compound  space group  theory  volume [Å³ per atom]  measured
Au1 Ga1 O5 Y2  P31m  r²SCAN  14.1  -
Mg2CdBe2Te5  P21  r2SCAN+rVV10  28.7  -
Al2 Li1 Mg15 Te18  P-1  r²SCAN  33.8  -
WAs2O7  P1  r2SCAN+U  15.1  -
Y2Ta3Ge4  P21/c  r²SCAN  18.6  -
Cs4 Ir1 Si22  P42/mmc  r²SCAN  21.4  -
F1 Ge1 O1 Rb1  Pna21  HSE06  23.5  -
Cu6 F42 Mn1 Sb6 Ti1  R-3  r²SCAN  14.6  -
TiSn2O4  P42/mbc  r²SCAN  15.4  -
HoTe3  P21  r2SCAN+D4  34.4  HoTe3 (Cmcm): volume = 29.07 Å³/atom (300 K, diffraction)
Cr1 Mo1 O9 V4  P-3  HSE06  10.2  -
Be8 Bi1 Pb1 Si8 Zr9  P3m1  PBEsol  15.7  -